First-principles data

DFT-PBEsol run on Zr3CN2 (P-3m1), +0.75% biaxial strain in the (11-20) plane finished: a = 3.267 Å, cell length c = 7.996 Å, theoretical density = 7.091 g/cm^3, ⟨dNN⟩ = 2.285 Å, smallest first-neighbour distance of nitrogen = 2.276 Å, longest N–X distance (X = first-shell neighbor) = 2.348 Å
DFT-PBE run on BaLaLiO6Te (F-43m, no. 216), P = 4 GPa finished: volume per atom = 12.7 Å³/atom
DFT (LDA) run on CFNaO3Zn (P-6m2, no. 187) (remark: doubtful) finished: directionally averaged hole effective mass (harmonic mean) = 2.471 m₀
DFT-PBEsol run on TiSi2GeO8 (P-1) (remark: doubtful) finished: effective mass of electrons = 1.96 m₀
PBEsol+U run on perovskite F3MnRb (Pm-3m, no. 221), +2.4% (001) biaxial strain finished: maximum site-projected spin moment = 4.645 Bohr magnetons
PET-OMAD-S (machine-learned potential) run on AsSSe2Tl3 (Cm, no. 8), under uniaxial strain of +0.8% in the [001] direction finished: volume per atom = 27.1 Å³/atom
DFT (LDA) run on Br2ClIn3 (P-6m2, no. 187) finished: C13 = 27.75 GPa, C33 = 51.18 GPa, C44 = 13.86 GPa
MACE-MPA-0 (machine-learned potential) run on BiNaO6Ru2 (R3, no. 146) finished: enthalpy of formation = -1.24 eV/atom
DFT-PBE run on CGe2Mn2Pr (P4/mmm, no. 123) finished: volume per atom = 14.4 Å³/atom
DFT-r2SCAN run on C54 TiSi2 (Fddd), at 3 GPa finished: a = 4.752 Å, unit-cell edge length b = 8.173 Å, cell length c = 8.476 Å, theoretical density = 4.199 g/cm^3, ⟨dNN⟩ = 2.515 Å, smallest first-neighbour distance of silicon = 2.506 Å [expt.: TiSi2 (Fddd): a = 4.8, b = 8.27, c = 8.55 Å (quoted from Rosenkranz and Frommeyer, on the paper's own axes); TiSi2 (Fddd) at ambient pressure: density = 4.043 g/cm³]
DFT-r2SCAN run on PtPb4 (Ccce) finished: volume per atom = 27.9 Å³/atom [expt.: PtPb4 (P4/nbm): volume = 26.55 Å³/atom (diffraction)]
DFT-PBE run on CdSSeZn (P3m1, no. 156), under biaxial strain of +2% in the (0001) plane, other dimensions fixed (remark: doubtful) finished: mean clamped-ion dielectric constant = 6.818
DFT-r2SCAN run on ordered In0.75Ga0.25N (P3m1, no. 156) (remark: doubtful: it includes the strain energy of another functional's geometry) finished: total-energy difference E − E_Pm = 20.40 meV atom⁻¹
LAK run on Ge3Si3N8 (P-6), -2% biaxial strain in the (0001) plane finished: effective mass of electrons = 0.38 m₀
DFT (LDA) run on AsFNNa (R3m, no. 160) (remark: doubtful: it includes the strain energy of another functional's geometry) finished: enthalpy of formation = -1.11 eV/atom
DFT (LDA) run on FeNiO2 (C2/m, no. 12), under uniaxial strain of -0.5% in the [010] direction finished: total magnetic moment per atom = 0.00 μ_B/atom